First-principles data

At the DFT (PBE) level, V6PtSi in Pm-3 (-0.75% biaxial strain in the (001) plane) (remark: without LO-TO splitting) shows a highest phonon wavenumber at q = 0 (without LO–TO splitting) of 328 1/cm.
According to r2SCAN meta-GGA, copper chromium disulfide in R3m, no. 160 (under biaxial strain of +3% in the (0001) plane, other dimensions fixed) (remark: without LO-TO splitting) has a highest phonon wavenumber at q = 0 (without LO–TO splitting) of 380 1/cm.
At the PW91 level, GaAlP2 in P3m1 (at 2 GPa) (remark: without LO-TO splitting) shows a highest phonon wavenumber at q = 0 (without LO–TO splitting) of 438 1/cm.
At the SevenNet-0+D3(BJ) (machine-learned potential) level, lithium metaarsenite in P3m1, no. 156 (remark: without LO-TO splitting) shows a highest phonon wavenumber at q = 0 (without LO–TO splitting) of 688 1/cm.
At the AM05 level, titanium monoaluminide in P-6m2, no. 187 (remark: without LO-TO splitting) shows a highest phonon wavenumber at q = 0 (without LO–TO splitting) of 351 1/cm.
According to MACE-MPA-0 (machine-learned potential), ZrNbN2 in P4/mmm, no. 123 (under biaxial strain of +2.4% in the (001) plane) (remark: without LO-TO splitting) has a highest phonon wavenumber at q = 0 (without LO–TO splitting) of 413 1/cm.
According to PET-OMat-S (machine-learned potential), Co2PtNi5 in P4/mmm, no. 123 (remark: without LO-TO splitting) has a highest phonon wavenumber at q = 0 (without LO–TO splitting) of 264 1/cm.
According to DFT (PBE), CaPbTe2 in P4/mmm, no. 123 (remark: without LO-TO splitting) has a highest phonon wavenumber at q = 0 (without LO–TO splitting) of 141 1/cm.
At the PET-OMat-S (machine-learned potential) level, TiCo6Ge4Si2 in P-6m2, no. 187 (remark: without LO-TO splitting) shows a highest phonon wavenumber at q = 0 (without LO–TO splitting) of 435 1/cm.
According to DFT (PBEsol), TiGe in F-43m, no. 216 (at the lattice parameters of SnGe) (remark: without LO-TO splitting) has a highest phonon wavenumber at q = 0 (without LO–TO splitting) of 192 1/cm.
According to PET-OMat-S (machine-learned potential), WMoIrAg in Pmm2 (remark: without LO-TO splitting) has a highest phonon wavenumber at q = 0 (without LO–TO splitting) of 232 1/cm.
At the PET-OMAD-S (machine-learned potential) level, PtAu in P-6m2 (+2.25% biaxial strain in the (0001) plane, other dimensions held) (remark: without LO-TO splitting) shows a highest phonon wavenumber at q = 0 (without LO–TO splitting) of 149 1/cm.
According to DFT (PBE), Sn3SeTe2 in P-3m1, no. 164 (remark: without LO-TO splitting) has a highest phonon wavenumber at q = 0 (without LO–TO splitting) of 136 1/cm.
According to DFT-LDA, Mg3ZnO4 in Pm-3m, no. 221 (remark: doubtful; without LO-TO splitting) has a highest phonon wavenumber at q = 0 (without LO–TO splitting) of 526 1/cm.
According to DFT (PBEsol), barium lithium fluoride in Pm-3m, no. 221 ([110]–[001] shear strain: +4.5%) (remark: without LO-TO splitting) has a highest phonon wavenumber at q = 0 (without LO–TO splitting) of 404 1/cm.
At the PET-MAD-S 1.6 (machine-learned potential) level, Mg4TiN4 in P-43m, no. 215 (remark: without LO-TO splitting) shows a highest phonon wavenumber at q = 0 (without LO–TO splitting) of 630 1/cm.
At the SevenNet-0 (machine-learned potential) level, YScO3 in R32 (remark: without LO-TO splitting) shows a highest phonon wavenumber at q = 0 (without LO–TO splitting) of 592 1/cm.
At the PET-OMAD-S (machine-learned potential) level, ZrSiC2 in P63mc, no. 186 (remark: without LO-TO splitting) shows a highest phonon wavenumber at q = 0 (without LO–TO splitting) of 781 1/cm.
Experiment gives SiC (3C (zinc blende), F-43m) a highest zone-centre phonon of 797.5 cm⁻¹ (292 K, FTIR reflectance). At the DFT (PBE) level, 4H-carborundum in P63mc, no. 186 (input structure: variant 1 in space group P63mc) (remark: without LO-TO splitting) shows a highest phonon wavenumber at q = 0 (without LO–TO splitting) of 894 1/cm.
According to DFT (PBEsol), CaPbO3 in I4/mcm (remark: without LO-TO splitting) has a highest phonon wavenumber at q = 0 (without LO–TO splitting) of 657 1/cm.
At the PW91 level, Li3Ag in Fm-3m, no. 225 (remark: without LO-TO splitting) shows a highest phonon wavenumber at q = 0 (without LO–TO splitting) of 349 1/cm.
At the r2SCAN meta-GGA level, YSc2InN4 in P4mm, no. 99 (under biaxial strain of -2.25% in the (001) plane) (remark: without LO-TO splitting) shows a highest phonon wavenumber at q = 0 (without LO–TO splitting) of 604 1/cm.
According to DFT (PBEsol), 2H-copper scandium oxide in P63/mmc, no. 194 (remark: without LO-TO splitting) has a highest phonon wavenumber at q = 0 (without LO–TO splitting) of 740 1/cm.
At the PET-OMat-S (machine-learned potential) level, Ag2CeAs2 in P-3m1, no. 164 (remark: without LO-TO splitting) shows a highest phonon wavenumber at q = 0 (without LO–TO splitting) of 171 1/cm.
At the DFT (PBEsol) level, TiVC2 in Pmmm, no. 47 (remark: without LO-TO splitting) shows a highest phonon wavenumber at q = 0 (without LO–TO splitting) of 680 1/cm.
In the lab, NaInS2 (rhombohedral layered, R-3m) shows a highest zone-centre phonon of 293 cm⁻¹ (film, 300 K, Raman). At the PET-MAD-S 1.6 (machine-learned potential) level, NaInS2 in I-42d, no. 122 (remark: without LO-TO splitting) shows a highest phonon wavenumber at q = 0 (without LO–TO splitting) of 335 1/cm.
According to PBE+D3(BJ), WMoTe4 in Cm, no. 8 (P = 1 GPa) (remark: without LO-TO splitting) has a highest phonon wavenumber at q = 0 (without LO–TO splitting) of 279 1/cm.
According to PET-OMAD-S (machine-learned potential), Ti2Pt2SiGe in P-4m2, no. 115 (-2.4% strain applied along the [100] axis) (remark: without LO-TO splitting) has a highest phonon wavenumber at q = 0 (without LO–TO splitting) of 341 1/cm.
At the PET-OMat-S (machine-learned potential) level, La2NiGaSb4 in P-4m2, no. 115 (remark: without LO-TO splitting) shows a highest phonon wavenumber at q = 0 (without LO–TO splitting) of 172 1/cm.
As measured, HfO2 (P21/c) has a highest zone-centre phonon of 773 cm⁻¹ (Raman scattering). At the DFT (PBE) level, monoclinic HfO2 in P21/c (remark: without LO-TO splitting) shows a highest phonon wavenumber at q = 0 (without LO–TO splitting) of 740 1/cm.
At the DFT (PBE) level, δ1-molybdenum mononitride (under biaxial strain of -3% in the (0001) plane) (remark: without LO-TO splitting) shows a highest phonon wavenumber at q = 0 (without LO–TO splitting) of 519 1/cm.
According to MACE-MPA-0 (machine-learned potential), Cd4ZnO5 in I4/mmm (remark: without LO-TO splitting) has a highest phonon wavenumber at q = 0 (without LO–TO splitting) of 502 1/cm.